Simulation summary

When Hf2S in P63/mmc is calculated with r²SCAN+D4, the ΔE_f is -1.19 eV per atom.
When SCl5PO in P2_1/m, monoclinic is calculated with r²SCAN+rVV10, the density ρ is 2.11 g cm⁻³, the decomposition energy (negative if stable) is 48 meV per atom and the E_coh is 2.87 eV per atom.
When VMgO2 in R-3m, rhombohedral is calculated with HSE06, the computed min. direct gap is 3.44 eV and the density ρ is 4.65 g cm⁻³.
We ran r²SCAN on Be4CoCr in F-43m, cubic and found that its ΔE_f is -0.20 eV per atom.
When Cu3Na12Se8 in I-4m2, tetragonal is calculated with r²SCAN+rVV10, the atomic volume is 24.7 Å³ per atom.
When VSeS in P6_3mc, hexagonal is calculated with HSE06, the computed band gap is 0.61 eV.
When AuCl in Cmcm, orthorhombic is calculated with r²SCAN+rVV10, the atomic volume is 23.8 Å³ per atom.
We ran r²SCAN on Mn2LaGeN in Cmcm, orthorhombic and found that its density ρ is 6.69 g cm⁻³, its decomposition energy (negative if stable) is -105 meV per atom and its E_coh is 4.70 eV per atom.
We ran HSE06 on Li2SiF6 in P312, trigonal and found that its magnetic moment per atom is 0.00 μB per atom.
When CoSi(PO4)2 in C2 is calculated with r²SCAN, the density ρ is 2.82 g cm⁻³, the decomposition energy (negative if stable) is 28 meV per atom and the E_coh is 5.55 eV per atom.
When RbFe2Cl6 in Fm-3m is calculated with r²SCAN+U+rVV10, the atomic volume is 25.3 Å³ per atom.
When PtO2 in Pbcn, orthorhombic is calculated with HSE06+D3, the computed band gap is 2.00 eV. Experimentally, PtO2 (P-3m1) has a band gap of 1.3 eV (film, optical).